DFT results

[GFN1-xTB (tight binding)] WMo3Se8 in Pmm2, +1.5% biaxial strain in the (010) plane (remark: doubtful: it relaxed to a cell whose proportions differ from the given one's by over 8%): volume per atom = 20 A^3/atom
[GGA-PBEsol] rocksalt lithium chloride in Fm-3m, no. 225, (001) in-plane biaxial strain of -1%: ρ = 2.197 g/cc, ⟨dNN⟩ = 2.507 Å, shortest Cl nearest-neighbour distance = 2.507 Å, distance from Cl to its farthest first-shell neighbor = 2.549 Å, lattice strain Δd/d0 of the (001) planes = 0.678 % [experiment: unstrained LiCl (Fm-3m): density = 2.068 g/cm³ (single crystal, 295 K)]
[PBE+D3(BJ)] BrNTa in P-3m1, no. 164, (0001) in-plane biaxial strain of +4.5%, no out-of-plane cell relaxation: ⟨dNN⟩ = 2.367 Å, shortest Br nearest-neighbour distance = 2.691 Å, distance from Br to its farthest first-shell neighbor = 3.352 Å
[GGA-PBE] Cr3BGe in I4/mcm: lattice constant a = 5.324 Å, unit-cell edge length c = 8.506 Å
[PET-OMat-S (machine-learned potential)] RuNiAl2 in P4/mmm, -0.8% uniaxial strain along [001]: volume per atom = 13 A^3/atom
[WC] FeHO2 in Cmcm, no. 63 (remark: not the ground state; doubtful: it includes the strain energy of another functional's geometry): E_f = -1.2 eV/atom [experiment: formation enthalpy = -552 kJ/mol (lepidocrocite (γ))]
[PBE+D3(BJ)] BiSbSeTe2 in Cm, no. 8, (001) in-plane biaxial strain of +3%: lattice constant a = 20.73 Å, unit-cell edge length b = 4.366 Å, unit-cell edge length c = 7.186 Å, ρ = 6.854 g/cc, ⟨dNN⟩ = 2.984 Å, shortest Se nearest-neighbour distance = 2.866 Å
[GGA-PBEsol] LaTaO4 (lanthanum tantalate) in P2/c, no. 13: volume per atom = 14 A^3/atom [experiment: LaTaO4 (Cmc21): volume = 13.61 Å³/atom (diffraction)]
[GGA-PBEsol] Al3As4Ga5P4 in R3m, no. 160, (10-10) in-plane biaxial strain of +2%: lattice constant a = 3.916 Å, unit-cell edge length c = 78.58 Å, ρ = 4.010 g/cc, ⟨dNN⟩ = 2.411 Å, shortest As nearest-neighbour distance = 2.431 Å, distance from As to its farthest first-shell neighbor = 2.494 Å
[r²SCAN] Ag5CuSn2 in Pm, no. 6, uniaxially strained by -1% along [100]: electronic density of states near the Fermi level (within about 0.2 eV) = 0.239 states/eV per atom
[PBE0@PBE] GeLi2S4Sr in I-42m, no. 121, (001) in-plane biaxial strain of +1.6%, no out-of-plane cell relaxation: computed direct gap Eg,dir = 3.876 eV [experiment: unstrained GeLi2S4Sr (I-42m): band gap = 3.75 eV (powder, optical absorption edge)]
[GGA-PBE] CO6Si2 in C222, no. 21: lattice constant a = 4.918 Å, unit-cell edge length b = 8.161 Å, unit-cell edge length c = 5.276 Å, ρ = 2.575 g/cc, ⟨dNN⟩ = 1.486 Å